First-principles data

Compound & Symmetry & Case & Functional & Theoretical energy gap [eV] & experiment \\
\hline
SbB2O4F & #1 & - & r2SCANh & 4.89 & - \\
CrSbSe3 & Pnma & - & DFT (r2SCAN) & 0.90 & band gap = 0.7 eV (polycrystal, resistivity against temperature) \\
BaHfTe3 & P63mc & - & HSEsol & 0.00 & - \\
Ba2AgBSe4 & C222 & - & hybrid DFT (HSE06) & 1.63 & - \\
BaGa2SnSe6 & P1 & start: r²SCAN & GW (G0W0@r2SCAN) & 2.89 & BaGa2SnSe6 (trigonal, R3): band gap = 1.95 eV \\
orthorhombic lanthanum gallate & - & - & hybrid DFT (HSE06) & 5.42 & band gap = 4.4 eV \\
triclinic copper tungstate & - & - & r2SCAN+rVV10 & 1.13 & band gap = 2.3 eV (triclinic, wolframite-related, 300 K, optical absorption) \\
Na4SrSeI4 & #139 & - & hybrid DFT (HSE06) & 3.78 & - \\